Simulation summary

Compound  Space group  System  observed  Method  Volume [Å³/atom]
CaF2-type NiSi₂  -  at p = 2 GPa  NiSi2 (Fm-3m) at ambient pressure: volume 13.17 Å³/atom (diffraction)  DFT-PBEsol  13
rock-salt NbC  Fm-3m, #225  uniaxial strain ε = +2.4% along [110]  unstrained NbC (Fm-3m): volume 11.16 Å³/atom (diffraction)  RPBE  12
zinc-blende GaSb  F-43m  -1% biaxial strain in the (110) plane  -  PET-MAD-S 1.6 (machine-learned potential)  28
niobium arsenide (NbAs)  P-6m2, #187  -  NbAs (I41md): volume 17.39 Å³/atom (diffraction)  DFT-PBEsol  17
lanthanum ruthenium carbide (LaRuC)  P4/nmm, #129  -  -  PET-MAD-S 1.6 (machine-learned potential)  19
3C-SiC  -  uniaxial strain ε = +0.8% along [110]  unstrained SiC (F-43m): volume 10.35 Å³/atom (diffraction)  EDIP (force field)  10
lutetium titanium hydride (Lu₃TiH₈)  Pm-3m, #221  -  -  DFT-PBEsol  9
zinc-blende AlP  -  ε_biax = +2.4% in the (001) plane  -  PET-MAD-S 1.6 (machine-learned potential)  21
L12 LaPd3  Pm-3m  -  volume 18.98 Å³/atom (diffraction)  DFT-PBEsol  18
magnesium oxide (MgO)  Fm-3m, #225  -  volume 9.35 Å³/atom (300 K, diffraction)  PET-OMat-S (machine-learned potential)  10
Sn3PbSe4  Pm-3m  -  -  PET-OMAD-S (machine-learned potential)  27
AgAl3  Pm-3m  -  -  DFT (LDA)  16